K2NiF4-type CdCs₂Cl₄ (space group I4/mmm) by r²SCAN+rVV10 => computed VBM–CBM gap 3.8 eV [measured: CdCs2Cl4 (Ruddlesden-Popper n=1, I4/mmm): optical gap 4.91 eV (nanostructure, 11 nm, diffuse reflectance UV-vis)]
PbGa₂Pt₂ (space group P6₃/mmc) by DFT (r2SCAN) => computed VBM–CBM gap 0.0 eV
scheelite-type MoPbO₄ by hybrid DFT (HSE06) => computed VBM–CBM gap 3.6 eV
wurtz-stannite CdAg₂GeS₄ by DFT (r2SCAN) => computed VBM–CBM gap 1.1 eV [measured: CdAg2GeS4 (orthorhombic): band gap 2.32 eV]
chalcopyrite AlCuS₂ (space group I4̄2d) by hybrid DFT (HSE06) => computed VBM–CBM gap 3.1 eV [measured: band gap 3.49 eV (300 K, optical)]
Cs2HfI6 (space group Fm-3m) by hybrid DFT (HSE06) => computed VBM–CBM gap 3.0 eV
Cu4TiSe4 (space group P-43m) by DD-r²SCANH with spin-orbit coupling => computed VBM–CBM gap 2.0 eV [measured: smallest direct gap 1.35 eV (cubic, Cu-disordered, powder, UV-Vis spectrophotometry)]
Sc₂YNa₃O₆ (space group C2/m) by GW (G0W0 from r²SCAN) => computed VBM–CBM gap 7.0 eV
HfSr₂O₄ (space group Pbca) by DD-r²SCANH with spin-orbit coupling => computed VBM–CBM gap 6.9 eV
Sc2O3 (space group P-3m1) by hybrid DFT (HSE06) => computed VBM–CBM gap 5.2 eV [measured: Sc2O3 (Ia-3): band gap 6.3 eV]
layered perovskite Ti₃La₂K₂O₁₀ by hybrid DFT (HSE06) => computed VBM–CBM gap 3.6 eV [measured: band gap 3.63 eV (powder, diffuse reflectance)]
KClF₆ (space group R3̄m) by hybrid DFT (HSE06) => computed VBM–CBM gap 4.4 eV